Simulation summary

When monoclinic GaInB2N4 (#10) is calculated with MACE-MPA-0 (machine-learned potential), the volume is 11.7 Å³ per atom.
We ran PBE on Ca3ZrCAs2 (P-6m2) and found that its volume is 24.6 Å³ per atom.
We ran PBE on hexagonal InGaN2 (#186) (under 6 GPa) and found that its volume is 12.6 Å³ per atom.
When tetragonal TiNiAl2 (#139) (uniaxially strained by +4.5% along [001]) is calculated with MEAM (force field) (remark: doubtful: it relaxed to a cell whose proportions differ from the given one's by over 8%), the volume is 15.1 Å³ per atom.
We ran PET-OMat-S (machine-learned potential) on cubic HfO2 (Fm-3m) (at 3 GPa) and found that its volume is 10.7 Å³ per atom. Experiment gives HfO2 (Fm-3m) at ambient pressure a volume of 11.15 Å³/atom (diffraction).
When zinc-blende cadmium monoxide is calculated with WC, the volume is 16.1 Å³ per atom. Experimentally, CdO (Fm-3m) has a volume of 12.94 Å³/atom (diffraction).
We ran PBEsol on trigonal In6N5P (#156) and found that its volume is 16.9 Å³ per atom.
We ran MACE-MPA-0 (machine-learned potential) on monoclinic La4YLuO9 (#8) ((100) biaxial strain, ε = -0.5%) and found that its volume is 15.6 Å³ per atom.
When tetragonal RuAl2 (#123) is calculated with PET-MAD-S 1.6 (machine-learned potential), the volume is 16.6 Å³ per atom.
When trigonal SnSi2Ge3 (#156) ((0001) biaxial strain, ε = +1%) is calculated with GFN1-xTB (tight binding), the volume is 24.9 Å³ per atom.
When trigonal GeSi2 (#156) (uniaxially strained by +2% along [0001]) is calculated with Tersoff (force field), the volume is 21.1 Å³ per atom.
When In5AlP6 (Immm) is calculated with PBE, the volume is 21.0 Å³ per atom.
When Ru2SnSeS2 (Pc) (+1% biaxial strain in the (010) plane) is calculated with PBE, the volume is 18.4 Å³ per atom.
When rhombohedral GeSi2C2 (#160) (under 6 GPa) is calculated with GFN1-xTB (tight binding), the volume is 12.8 Å³ per atom.
We ran PET-OMAD-S (machine-learned potential) on orthorhombic hafnium(IV) silicate (#65) and found that its volume is 10.1 Å³ per atom. As measured, HfSiO4 (I41/amd) has a volume of 10.73 Å³/atom (diffraction).
When monoclinic W3MoS4Se4 (#6) (uniaxially strained by -1.5% along [010]) is calculated with PBE+D3(BJ), the volume is 18.4 Å³ per atom.
When orthorhombic GaAl4As5 (#44) (uniaxially strained by +0.5% along [001]) is calculated with PBE, the volume is 23.8 Å³ per atom.
We ran LDA on MoBiBr (P-6m2) and found that its volume is 22.7 Å³ per atom.
When tetragonal MgCuO2 (#129) is calculated with rev-vdW-DF2, the volume is 13.2 Å³ per atom.
When tetragonal In3PAs2 (#119) is calculated with PBEsol, the volume is 27.2 Å³ per atom.
We ran PET-OMat-S (machine-learned potential) on orthorhombic WTiO4 (#65) ((010) biaxial strain, ε = +1%) (remark: doubtful: it relaxed to a cell whose proportions differ from the given one's by over 8%) and found that its volume is 11.7 Å³ per atom.
When orthorhombic nickel(II) selenite (#62) is calculated with PBE+U, the volume is 11.4 Å³ per atom.
When tetragonal TiMoN2 (#123) is calculated with LDA, the volume is 9.4 Å³ per atom.
When monoclinic Ga7AlP3As5 (#6) ((001) biaxial strain, ε = +1%) is calculated with PET-OMAD-S (machine-learned potential), the volume is 22.1 Å³ per atom.